First-principles data

Calculations on 2H-CuInO2 [P63/mmc] with PBE yield an a of 3.360 angstrom and a length of lattice vector c of 11.68 angstrom.
Experiment gives PtAs2 (Pa-3) a bulk modulus of 224 GPa (cubic pyrite, powder, synchrotron X-ray diffraction in diamond anvil cell). With PBE, we obtain for pyrite-type PtAs2 a bulk modulus B of 135 GPa.
Calculations on a LiNiO6I(11-20) slab [P312, #149] (5.0 Å thick film) with PBE yield a mean nearest-neighbor separation of 1.832 angstrom, a film thickness t from the outermost nuclear positions of 4.359 angstrom and a minimum atomic pair distance r_min of 1.700 angstrom.
As measured, BiSb3Te6 (alloy, R-3m) has a band gap of 0.17 eV (FTIR absorption edge). Calculations on BiSb3Te6 [Pm, #6] with HSE06+D3(BJ) yield a computed VBM–CBM gap of 0.25 eV.
With PET-OMat-S (machine-learned potential), we obtain for neutral V_Ge (site 5 of 5) in ordered PbGe2.5Si2.5 [P3m1, #156] (36 atoms per supercell, pure elements as reference) a defect formation energy of 2.49 eV.
With GFN1-xTB (tight binding), we obtain for WMoS2Se2 [Pm, #6] (remark: doubtful: it relaxed to a cell whose proportions differ from the given one's by over 8%) a bulk modulus B of 54 GPa.
With PBE+D3(BJ), we obtain for As_S (next to 3 Ta) in ordered Ta0.5Nb0.5S2 [P63/mmc, #194] (doped with 4.17% arsenic) an a of 3.314 angstrom, a length of lattice vector c of 22.83 angstrom, an average nearest-neighbor distance at the 3-coordinate dopant site of 2.598 angstrom and an atomic volume change ΔΩ/Ω_0 of -0.532 %.
With r²SCAN, we obtain for SnGeSi4O12 [C222] a formation energy of -2.51 eV atom⁻¹.
With SevenNet-0 (machine-learned potential), we obtain for neutral O_i in δ′-Ti2N [I41/amd, #141] (in the titanium-rich limit, using a cell of 30 atoms) a defect formation energy of -4.42 eV.
Calculations on a MgCd2Te3(11-20) slab [P3m1, #156] (7.0 Å thick film) with PBE yield a computed minimum direct band gap of 1.733 eV.
Calculations on neutral Ga_Al in GaAlO3 [R3c, #161] (40 atoms per supercell, pure elements as reference) with SevenNet-0+D3(BJ) (machine-learned potential) yield a defect formation energy of 3.10 eV.
With PBEsol, we obtain for a PtRu2GaAl2(100) slab [Cmmm, #65] (4.2 Å thick film) (remark: doubtful: it includes the strain energy of another functional's geometry) a surface formation energy of 2.33 J/m².
With r²SCAN, we obtain for O_N (site 4 of 8) in ordered Ge1.5Si1.5N4 [Pm, #6] (1 out of 16) a computed max. energy gap near E_F of 2.917 eV and a computed energy gap between occupied and unoccupied states of 0.000 eV.
With PBEsol, we obtain for W_Zr in ZrNb3C4 [R-3m, #166] (1 out of 4) an a of 3.167 angstrom, a length of lattice vector c of 31.03 angstrom, an average nearest-neighbor distance at the 6-coordinate dopant site of 2.218 angstrom and an atomic volume change ΔΩ/Ω_0 of -1.452 %.
Calculations on ordered Ge0.1Si0.9 [R3m, #160] with GFN1-xTB (tight binding) yield a computed max. energy gap near E_F of 0.509 eV and a computed energy gap between occupied and unoccupied states of 0.509 eV.
Calculations on neutral O_i in TiB [Pnma, #62] (simulation box of 32 atoms) with r²SCAN yield a mean density of states in a window of roughly ±0.4 eV centred on E_F of 0.447 states/eV per atom.
Calculations on an ordered PtGe0.5Si0.5(010) slab [P21/m, #11] (3.6 Å thick film) with PBEsol (remark: doubtful) yield a total density of states (TDOS) at E_F of 0.754 states/eV per atom.
Calculations on an ordered Sn0.25Si0.25Ge0.5(11-20) slab [R3m, #160] (hydrogen-terminated film, 8.4 Å thick) with optB86b-vdW yield a VBM depth below vacuum of 4.71 eV.
Calculations on a neutral Ta interstitial in Li5TaO5 [C2/m] (33-atom cell, from the pure elements) with PBEsol yield a defect formation energy of 4.74 eV.
Calculations on a B3NP2(100) slab [Imm2, #44] (4.5 Å thick film) with r²SCAN yield a surface formation energy of 1.53 J/m².
With PBE, we obtain for Sb substituting for Se (next to 2 Mo and 1 W) in a sheet of W2MoS4Se2 (1 in 6) (remark: doubtful: it includes the strain energy of another functional's geometry) a ΔE_sub of 2.17 eV.
With PBE, we obtain for Mo4GaSe4S4 [Cm, #8] a maximum site-projected spin moment of 0.165 μ_B.
Calculations on Ag3In [C2/m, #12] with PBE+D3 yield a mean density of states in a window of roughly ±0.4 eV centred on E_F of 0.279 states/eV per atom.
With r2SCAN+D4, we obtain for a two-dimensional (2D) nanosheet of CdCl2 [R-3m, #166] (4 layers thick) a VBM depth below vacuum of 8.32 eV.